First-principles data

Crystal & Space group & System & Theory & Result & experiment \\
\hline
nickel & Fm$\bar{3}$m & - & optB86b-vdW & Θ$_{D}$ (elastic) 490.5 K & Debye temperature = 440 K (calorimetric, low-temperature limit) \\
zirconium disulfide & P$\bar{3}$m1 & - & PBE+D3(BJ) & volume 21.8 Å³/atom & - \\
TaNbN$_{2}$ & P3m1 & - & r2SCAN & volume 13.1 Å³/atom & - \\
W$_{3}$Mo$_{2}$Si$_{10}$ & C2/m & - & PBE & density of states N(E) averaged over approximately E$_{F}$ ± 0.4 eV 0.125 states/eV per atom & - \\
delta′-niobium nitride & P6$_{3}$/mmc & - & r2SCAN & formation energy per atom -1.31 eV/atom & NbN (phase not stated): formation enthalpy = -59 kcal/mol (298 K) \\
TlVO$_{2}$ & P2$_{1}$2$_{1}$2$_{1}$ & - & PBE+U & volume 17.8 Å³/atom & - \\
CsYNi$_{4}$As$_{4}$ & C2/m & - & MACE-MPA-0 (machine-learned potential) & bulk elastic modulus 44 GPa & - \\
trigonal tellurium & - & - & PBE+D3 & volume 33.1 Å³/atom & volume = 34.00 Å³/atom (diffraction) \\
thallium bromide & - & two-dimensional (2D) nanosheet & r2SCAN & ionisation energy 5.70 eV & - \\
Al$_{2}$NP & R3m & uniaxial [1$\bar{1}$00] strain of -1% & PBEsol & E$_{strained}$ − E$_{unstrained}$ 0.614 meV/atom; uniaxial stress σ (positive in tension) -1.427 GPa & - \\
CoSb3 & Im-3 & +0.5% uniaxial strain along [111] & MACE-MPA-0 (machine-learned potential) & E$_{strained}$ − E$_{unstrained}$ 0.230 meV/atom; uniaxial stress σ (positive in tension) 0.618 GPa & - \\
Hg$_{2}$Bi & P6/mmm & - & LAK & mean carrier speed at the Fermi energy 9.248 10⁵ m/s & - \\
titanium dioxide & P6$_{2}$22 & - & PBE & volume 20.2 Å³/atom & TiO2 (P42/mnm): volume = 10.41 Å³/atom (diffraction) \\
Sc$_{2}$Cd$_{3}$SnO$_{8}$ & Cm & uniaxial [001] strain of +2% & SevenNet-0+D3(BJ) (machine-learned potential) & volume 14.2 Å³/atom & - \\
InGaAlP3 & Imm2 & - & PBE+D3(BJ) & volume 22.0 Å³/atom & - \\
NbRu & R-3m & - & PBE & volume 16.1 Å³/atom & NbRu (P4/mmm): volume = 15.21 Å³/atom (diffraction) \\